crystal  symmetry  case  functional  volume [Å³/atom]  observed
MgO  Fm-3m  -1.5% uniaxial strain along [111]  rigid-ion Morse (force field)  9.5  unstrained MgO (Fm-3m): volume = 9.34 Å³/atom (296 K, diffraction)
cubic perovskite SrSnO3  -  [001] axis strained uniaxially by +1%  PET-MAD-S 1.6+D3(BJ) (machine-learned potential)  13.4  unstrained SrSnO3 (Pnma): volume = 13.07 Å³/atom (diffraction)
Ta3VO10  No. 6  +3% (001) biaxial strain  DFT (PBEsol)  13.8  -
WO3  Pm-3m  -  CHGNet 0.3.0 (machine-learned potential)  14.4  WO3 (P21/c): volume = 13.24 Å³/atom (diffraction)
KCuZrS3  Cmcm  -1% biaxial strain in the (100) plane  DFT-LDA  19.5  -
NiPbS2  No. 164  -  DFT (PBEsol)  18.2  -
LaYO3  No. 156  5 GPa  DFT (PBEsol)  14.1  -
MoSi2  No. 225  -  DFT-LDA  16.0  MoSi2 (I4/mmm): volume = 13.42 Å³/atom (diffraction)